We ran PBEsol+DMFT on MoP2 (Cmc21, orthorhombic) and found that its largest local d moment surviving at long times in the paramagnet is 0.079 Bohr magnetons, its largest instantaneous d-shell magnetic moment is 1.705 Bohr magnetons and its mass enhancement factor is 1.079. We ran r2SCAN on W2Ru5Ni (Amm2) (-1% biaxial strain in the (001) plane) and found that its V/N is 13.5 A^3/atom. We ran PBEsol on Cd2Pb3SnS6 (P3m1, trigonal) (remark: doubtful) and found that its electron effective mass is 0.25 m0. When Ti2MnFe (P4/mmm, tetragonal) (P4/mmm ordered phase, 67% dissimilar pairs) is calculated with LDA (remark: doubtful), the configurational energy (Fm-3m ordering taken as zero) is -2.264 meV atom⁻¹. When Ti2ZrSe2Te4 (P3m1, trigonal) ((0001) biaxial strain, ε = +1.6%) is calculated with LDA, the N(E) within ~0.2 eV of EF is 0.815 states/eV per atom. We ran PBEsol on Sr2PI (R-3m, rhombohedral) and found that its incompressibility is 32 GPa. We ran PBEsol on Pb3SiSe (Imma, orthorhombic) (with the lattice vectors of Ba3SiSe) and found that its N(E) within ~0.2 eV of EF is 0.593 states/eV per atom. We ran PET-OMat-S (machine-learned potential) on Fe4Co3PdB4 (Amm2, orthorhombic) and found that its lowest Γ-point phonon frequency excluding acoustic modes (imaginary reported as negative) is 126.0 cm-1. When PbTi2SnO6 (Amm2, orthorhombic) ([100] axis strained uniaxially by -1%) is calculated with DD-r2SCANH, the computed Eg is 2.93 eV. We ran r2SCAN+D3(BJ) on C4H12CuN2O4 (P21/c, monoclinic) (under 2 GPa pressure) and found that its maximum local spin moment is 0.647 Bohr magnetons. We ran PET-OMat-S (machine-learned potential) on Ta4Ru2NiAl9 (P4mm, tetragonal) and found that its incompressibility is 150 GPa. When Cu4NiAl5 (P4/mmm) is calculated with PET-OMat-S (machine-learned potential), the incompressibility is 122 GPa. We ran MS-B86bl on MoCo5Pt6 (Immm) (remark: doubtful: it includes the strain energy of another functional's geometry) and found that its ΔHf is -0.21 eV per atom. When Co2BiO6 (P-31m, trigonal) is calculated with PET-OMat-S (machine-learned potential), the lowest Γ-point phonon frequency excluding acoustic modes (imaginary reported as negative) is 124.3 cm-1. When C2N4O4S3 (C2/c, monoclinic) is calculated with LDA, the V/N is 13.7 A^3/atom. Experimentally, C2N4O4S3 (C2/c) has a volume of 15.61 Å³/atom (293 K, diffraction). We ran vdW-DF3-opt1 on AgCuZnSnSe4 (C2, monoclinic) (C2 configuration) (remark: doubtful: it includes the strain energy of another functional's geometry) and found that its ΔHf is -0.31 eV per atom. We ran PBEsol on ZrNiSi2 (Cmcm, orthorhombic) and found that its V/N is 14.3 A^3/atom. We ran PBEsol on KInO2 (R-3m) (remark: doubtful: the cell is unstable against strain in DFT) and found that its second-order elastic constant C11 is 140.7 GPa, its second-order elastic constant C12 is 51.12 GPa, its second-order elastic constant C13 is 31.58 GPa, its second-order elastic constant C33 is 252.3 GPa and its second-order elastic constant C44 is -38.49 GPa. When MoWO6 (P4mm, tetragonal) ((001) biaxial strain, ε = -2%) is calculated with r2SCAN, the V/N is 13.9 A^3/atom. When Ni5B2 (Cmmm) (spins ferromagnetic) is calculated with LDA, the net magnetization is 0.08 μB per atom. When WTi2S6 (C2/m, monoclinic) is calculated with r2SCAN+rVV10, the N(E) within ~0.2 eV of EF is 0.457 states/eV per atom. When ZnInGaSe3Te (P1) (P1 order with 67% unlike pairs) is calculated with evGW@r2SCAN, the computed Eg is 2.22 eV. When Rb2MgMnF6 (Fm-3m, cubic) (opposite spins on successive (001) layers) is calculated with r2SCAN-L, the maximum local spin moment is 4.607 Bohr magnetons. When NiSb4Te7 (P-3m1, trigonal) (under 8 GPa pressure) is calculated with rev-vdW-DF2, the V/N is 26.0 A^3/atom.